How well do first-principles methods describe KB3N2H12 (Cmcm)?

Volume: calculated: r²SCAN 9.95 Å³/atom | measured: 9.32 Å³/atom (298 K, diffraction)